Simulation summary

As measured, CuRh2O4 (I41/amd) has an ordered moment of 0.56 μB (for Cu, reduced by quantum fluctuations, at 4 K, by neutron diffraction, on a powder). r2SCAN meta-GGA predicts that CuRh2O4 (I41/amd) has a maximum local magnetic moment of 0.43 μB, a magnetisation μ0M of 0.15 T, a modulus of the electron spin polarization P(EF) of 94 % and an energetic preference for ferromagnetism over the lowest-lying alternative ordering of 11 meV per magnetic atom.

G0W0 with the Wannier-Mott model (from r2SCAN) gives ZnMo2Re2S8 (Imm2, #44) (remark: estimated for the indirect exciton, with the direct one at 1.82 eV, and with the binding by the Wannier-Mott model) a calculated optical band gap (G0W0-BSE) of 1.74 eV.